Formula	Symmetry	Case	Theory	Result	experiment
bismuth monotelluride	Fm-3m	-	r²SCAN	calculated density 8.253 g/cc; mean distance to the closest neighbouring atom 3.235 Å; unit-cell parameter a 6.470 Å; average Bi-site bond length (6 nearest neighbors) 3.235 Å	a = 6.47 Å (halite, 298 K); BiTe (tsumoite, P-3m1): density 8.23 g/cm³
Ti3GaN	Pm-3m	-	GGA-PBEsol	volume per atom 13.4 Å³/atom	-
LaPtNiZn	R3m	-	r²SCAN	DOS within ~0.2 eV of E_F 0.480 states/eV per atom; average Fermi velocity 4.436 10⁵ m/s; ħω_p (directional average) 4.105 eV; Drude ħω_p (ab-plane component) 4.526 eV; ω_p ∥ c 3.096 eV; directionally averaged resistivity–mean free path product 16.59 10⁻¹⁶ Ω m²	-
BaZn2AlGe	Imm2	-	mBEEF	DOS within ~0.2 eV of E_F 0.269 states/eV per atom	-
Sc2TeSe	P-6m2	-	PET-OMAD-S (machine-learned potential)	bulk modulus B 76 GPa	-
LiGaC	F-43m	-	PET-OMat-S+D3(BJ) (machine-learned potential)	volume per atom 9.9 Å³/atom	-
HfZr3O8	P2/m	-	GAM	theoretical smallest valence-to-conduction band gap at the same k-point 3.533 eV	-
Bi2WO6	Aea2	-1.5% uniaxial strain along [010]	PET-MAD-S 1.6 (machine-learned potential)	volume per atom 13.8 Å³/atom	unstrained Bi2WO6 (Pca21): volume 13.53 Å³/atom (296 K, diffraction)